{"compound": "In3P2As", "space_group": "Imm2", "method": "MACE-MPA-0 (machine-learned potential)", "minimum optical phonon frequency ω_min at the Γ point (imaginary modes negative) [cm^-1]": 64.21}
{"compound": "Hf2ZrNbN4", "space_group": "P-6m2", "method": "PET-MAD-S 1.6 (machine-learned potential)", "c44 [GPa]": 156.9, "VRH Poisson's ratio": 0.193, "polycrystalline longitudinal elastic wave velocity v_l [km s⁻¹]": 6.566, "transverse sound velocity v_t of the polycrystalline aggregate [km s⁻¹]": 4.048, "θ_D from elastic constants [K]": 590.6}
{"compound": "F6LiVZn", "space_group": "#102", "method": "r2SCAN meta-GGA", "magnetization M [Bohr magnetons per atom]": 0.22}
{"compound": "Au3Sn", "space_group": "#225", "method": "DFT-LDA", "remark": "doubtful: it includes the strain energy of another functional's geometry", "heat of formation [eV per atom]": -0.03}
{"compound": "InGaAl3P5", "space_group": "Imm2", "method": "DFT (PBEsol)", "calculated density [g/cm^3]": 3.277, "⟨d_NN⟩ [angstrom]": 2.386, "a [angstrom]": 3.918, "unit-cell edge length b [angstrom]": 3.922, "cell parameter along the c axis [angstrom]": 27.73, "⟨d_NN⟩ (P site, 4-fold coordination) [angstrom]": 2.402}
{"compound": "Si2TaTi", "space_group": "#65", "method": "DFT (PBE)", "cell volume per atom [Å^3/atom]": 15.4}
{"compound": "Nb", "system": "+1.5% (001) biaxial strain", "method": "EAM (force field)", "cell volume per atom [Å^3/atom]": 18.4, "measured": "unstrained Nb (Im-3m): volume = 18.07 Å³/atom (diffraction)"}
{"compound": "Br2FRb", "space_group": "#123", "method": "DFT (PBEsol)", "theoretical E_g [eV]": 1.45}
{"compound": "fcc Co", "method": "DFT-LDA", "cell volume per atom [Å^3/atom]": 10.1, "measured": "volume = 11.13 Å³/atom (diffraction)"}
{"compound": "AsCCr4P", "space_group": "#189", "method": "DFT (PBE)", "magnetization M [Bohr magnetons per atom]": 0.00}
{"compound": "Mg2CdZnO4", "space_group": "P4mm", "method": "PBE+D2", "theoretical min. direct gap [eV]": 1.931}
{"compound": "Nb5S8", "system": "sheet, +0.8% biaxial strain in its plane", "method": "DFT (PBE)", "strain energy [meV atom⁻¹]": 1.423, "mean normal membrane stress (tension positive) [N/m]": 2.214}
{"compound": "GaInO6Sc2", "space_group": "#187", "method": "PBEsol0", "theoretical min. direct gap [eV]": 4.877}
{"compound": "rutile GeO2", "method": "GW (G0W0@PBE)", "theoretical E_g [eV]": 3.05, "measured": "optical gap = 5.35 eV (rutile, direct-allowed transition)"}
{"compound": "LaSi2TaO8", "space_group": "I-4m2", "method": "rSCAN", "remark": "doubtful", "electron effective mass [m0]": 2.52}
{"compound": "Ca3Se4V", "space_group": "#221", "method": "HSE06 hybrid DFT", "remark": "doubtful: the step to a band edge, which was taken from another method's bands, may not hold here", "theoretical E_g [eV]": 2.93}
{"compound": "CoFeMnNi", "space_group": "#25", "method": "MEAM (force field)", "cell volume per atom [Å^3/atom]": 11.5}
{"compound": "YScAlN3", "space_group": "I4mm", "method": "MACE-MPA-0 (machine-learned potential)", "heat of formation [eV per atom]": -1.39}
{"compound": "ClSbSn", "space_group": "#156", "method": "DFT (PBEsol)", "cell volume per atom [Å^3/atom]": 29.5}
{"compound": "ordered Ga0.5Al0.5As", "space_group": "#115", "method": "GFN1-xTB (tight binding)", "Hill shear modulus [GPa]": 28.42, "E_VRH [GPa]": 74.02}
{"compound": "AlB3N4", "space_group": "#44", "system": "under an applied pressure of 0.5 GPa", "method": "PET-OMAD-S+D3(BJ) (machine-learned potential)", "cell volume per atom [Å^3/atom]": 10.0}
{"compound": "Mo5B2Si", "space_group": "I4/mcm", "system": "-2.4% biaxial strain in the (001) plane", "method": "MACE-MPA-0 (machine-learned potential)", "strain energy [meV atom⁻¹]": 25.40, "half-trace of the in-plane stress tensor (compression negative) [GPa]": -13.89}
{"compound": "LaNaS2", "space_group": "#141", "system": "input structure in space group I41/amd", "method": "DFT (PBEsol)", "theoretical min. direct gap [eV]": 2.341}
{"compound": "ordered Sn0.125Ge0.75Si0.125", "space_group": "#156", "method": "DFT (PBE)", "DOS within ~0.2 eV of E_F [states/eV per atom]": 0.057}